compound, space group, system, method, remark, result, experiment
GdAg₁₄Cd₆GaSn₆Te₁₄Se₁₄, No. 5, -, r²SCAN+rVV10, the magnetic order is undecided, largest atomic moment 6.98 μB; magnetisation 0.05 T; lead of parallel spins over the best other order 0.0 meV per magnetic atom, -
ScSbO₃, No. 148, -, r2SCAN, -, volume 17.1 Å³/atom, -
MgAl₂SiO₆(0 1 0) surface, No. 63, -, r2SCAN, -, surface energy 1.49 J/m2, -
ordered Ga₀.₅Al₀.₅N, No. 65, -, r2SCAN, -, energy of formation -1.09 eV/atom, -
cubic perovskite LaAlO₃, -, -, HSE06, -, theoretical least direct gap 5.03 eV; density 6.59 g/cm³; energy above competing phases -40 meV/atom, "LaAlO3 (R-3c): band gap 5.6 eV (single crystal, optical measurement); LaAlO3 (pseudocubic perovskite, R-3c): density 6.51 g/cm³ (single crystal, 298 K)"
ordered In₀.₅Ga₁.₅O₃, No. 160, -, HSE06+D3, -, theoretical least direct gap 3.67 eV; theoretical band gap with spin-orbit coupling 3.60 eV; density 6.56 g/cm³; energy above competing phases 68 meV/atom, "In0.5Ga1.5O3 (alloy): band gap 4.55 eV (film); In0.5Ga1.5O3 (alloy, monoclinic beta-Ga2O3 type (dominant), C2/m): band gap 4.55 eV (film)"
ScW₂B₃, No. 63, -, r2SCAN, -, energy of formation -0.53 eV/atom, -
MgPt2, P-3m1, -, r²SCAN+rVV10, -, volume 15.2 Å³/atom, -
Ba₂PtAu₂, No. 64, -, r2SCAN, -, theoretical band gap 0.00 eV, -
Hg₃Ga₂S₆, No. 144, NM calculation, r2SCAN, -, volume 23.8 Å³/atom, -
wurtzite-derived Zn₃WN₄, -, -, G0W0 with spin-orbit coupling, -, theoretical band gap 3.78 eV, "band gap 4.0 eV (powder, diffuse reflectance)"
LuHfTaN₄, No. 14, -, r2SCAN, -, theoretical band gap 1.28 eV, -
Be₃SiPS₂Cl₃, No. 21, -, r²SCAN+rVV10, -, bulk modulus 35 GPa, -
YInSe₃, No. 36, start: r²SCAN, G₀W₀@r²SCAN, -, least direct gap by G0W0 from r2SCAN 2.73 eV; excess of the least direct gap over the band gap by G0W0 from r2SCAN 0.00 eV, -
CoNi₂, No. 164, -, r2SCAN, -, net moment 1.09 μB/atom, -
Hg2CdZnS4, P2221, -, r2SCAN, -, net moment 0.00 μB/atom, -